Calculated properties

With BLYP, we obtain for Tl2Cu2SnS4 (Ibam) an enthalpy of formation of -0.3 eV per atom.

Calculations on D023 ZrAl3 with PBE0 yield a length of lattice vector a of 3.997 Å and a unit cell dimension c of 17.236 Å. Measurements on it find a = 4.01, c = 17.29 Å (ZrAl3 type (D0_23)).

Calculations on K (Im-3m, No. 229) with PBEsol yield a C33 of 4.2 GPa, a C44 of 2.9 GPa and a C66 of 2.9 GPa. As measured, it has a C44 of 1.88 GPa (cubic, single crystal, 295 K).

With r2SCAN, we obtain for NaLiHSiB3O8 (P2_1/c, No. 14) a calculated bandgap of 6.0 eV.

Calculations on Cd2SnO4 (Pbam) with r²SCANh yield a calculated bandgap of 2.0 eV.

With HSE06+D3, we obtain for D03 Fe3Si a rigidity modulus μ of the isotropic aggregate of 90.3 GPa, a polycrystalline elastic modulus E of 223 GPa and an orientation-averaged Poisson's ratio of 0.233. Measurements on it find a shear modulus of 88 GPa (experimental value quoted from Rausch and Kayser) and a Young's modulus of 203.07 GPa.

Calculations on D022 TaAl3 with revPBE yield a length of lattice vector a of 3.877 Å and a unit cell dimension c of 8.602 Å. Measurements on it find a = 3.842, c = 8.553 Å (D022).

With revPBE, we obtain for LaPO4 (P21/c) a B_0 of 90 GPa. As measured, LaPO4 (P21/c) has a bulk modulus of 117 GPa (polycrystal).

With rev-vdW-DF2, we obtain for cubic GaV4S8 a cell volume per atom of 17 Å³/atom. When GaV4S8 (F-43m) is measured, the volume is 17.34 Å³/atom (diffraction).

Calculations on orthorhombic LaInO3 (Pnma) (on the r2SCAN structure) with G0W0@r²SCAN yield a calculated direct band gap of 4.70 eV.

Calculations on chalcopyrite AgGaSe2 (I-42d, No. 122) with HSE06 yield a cell volume per atom of 25 Å³/atom. As measured, it has a volume of 24.42 Å³/atom (diffraction).

Calculations on Fe2TiO4 (Imma, No. 74) with BLYP yield a length of lattice vector a of 5.955 Å, a b of 6.076 Å and a unit cell dimension c of 8.663 Å.

Calculations on tetragonal TlSe with revTPSS yield a length of lattice vector a of 8.014 Å and a unit cell dimension c of 7.014 Å. Experimentally, it has a = 8.02, c = 7 Å.

Calculations on rock-salt RbF (Fm-3m, No. 225) with PBE yield a C33 of 48.6 GPa, a C44 of 10.6 GPa and a C66 of 10.6 GPa. Experimentally, it has a C44 of 9.25 GPa (rocksalt).

With r2SCAN, we obtain for L12 NbRh3 an enthalpy of formation of -0.6 eV per atom.

Calculations on hcp Ho with rVV10 yield a C33 of 90.6 GPa, a C44 of 26.9 GPa and a C66 of 27.4 GPa. Measurements on it find a C33 of 80.15 GPa (α, hcp, single crystal, 300 K, adiabatic) and a C44 of 25.9 GPa (single crystal).

With HSE06, we obtain for perite PbBiO2Cl (on the r2SCAN structure) a calculated bandgap of 3.1 eV. Experimentally, it has an optical gap of 2.45 eV (at an unstated temperature, by diffuse reflectance, on a powder).

Calculations on Heusler Ni2TiAl with HSE06+D3 yield a length of lattice vector a of 5.752 Å. When it is measured, a = 5.872 Å (Cu2MnAl type).

With vdW-DF-cx, we obtain for xenotime YPO4 (I41/amd) (remark: without LO-TO splitting) a highest optical phonon frequency at Γ of 1028 1/cm. In the lab, it shows a highest zone-centre phonon of 1056 cm⁻¹ (295 K, micro-Raman).

With r²SCANh, we obtain for LiMgVO4 (Cmcm, No. 63) (remark: of the electrons alone, at long wavelengths) an optical refractive index of 1.82 and a n_max − n_min of 0.0252.

With rev-vdW-DF2, we obtain for AlB2-type YB2 (P6/mmm) an enthalpy of formation of -0.6 eV per atom.

Calculations on 1T-ZrS2 (P-3m1) with vdW-DF-cx yield a length of lattice vector a of 3.635 Å and a unit cell dimension c of 5.790 Å. In experiments on ZrS2 (P-3m1), a = 3.69 Å (CdI2 type).

Calculations on EuPd2Si2 (I4/mmm) with PBE+D3 (remark: the same as without the splitting, since it is a metal in PBE+D3) yield a highest Γ-point phonon frequency including LO-TO splitting of 388 1/cm.

With revPBE+D3, we obtain for corundum-type Mg4Nb2O9 a cell volume per atom of 11 Å³/atom. Measurements on it find a volume of 10.79 Å³/atom (diffraction).

Calculations on Na2ZnGe2S6 (Cc, No. 9) with r²SCAN+rVV10 yield a length of lattice vector a of 7.207 Å, a b of 12.308 Å, a unit cell dimension c of 11.419 Å and a unit cell parameter beta of 99.85 degrees.

Calculations on Tl3AsSe3 (R3m) with r2SCAN yield a C33 of 25.6 GPa, a C44 of 6.1 GPa and a C66 of 5.0 GPa. As measured, it has a C33 of 37.2 GPa (acoustic velocity) and a C44 of 8.15 GPa (acoustic velocity).

Calculations on beta-K2SO4 with PBE+D3 yield a highest Γ-point phonon frequency including LO-TO splitting of 1148 1/cm.

With PBE, we obtain for C40 TaSi2 (P6422) a cell volume per atom of 15 Å³/atom. In the lab, it shows a volume of 14.47 Å³/atom (diffraction).

With r²SCAN0, we obtain for spinel ZnGa2O4 (Fd-3m) a rigidity modulus μ of the isotropic aggregate of 94.5 GPa, a polycrystalline elastic modulus E of 247 GPa, an orientation-averaged Poisson's ratio of 0.308, a C11 of 294 GPa, a C12 of 174 GPa and a C13 of 174 GPa. Experimentally, ZnGa2O4 (Fd-3m) has a Young's modulus of 227 GPa (polycrystal).

Calculations on marcasite FeTe2 (Pnnm, No. 58) with LAK yield a cell volume per atom of 28 Å³/atom. In the lab, it shows a volume of 21.44 Å³/atom (diffraction).

With B3LYP, we obtain for cubic Sc2O3 a B_0 of 176 GPa. In the lab, it shows a bulk modulus of 154 GPa.

With r²SCAN0, we obtain for Sr3Cr2O8 (R-3m, No. 166) a cell volume per atom of 14 Å³/atom. As measured, it has a volume of 13.89 Å³/atom (diffraction).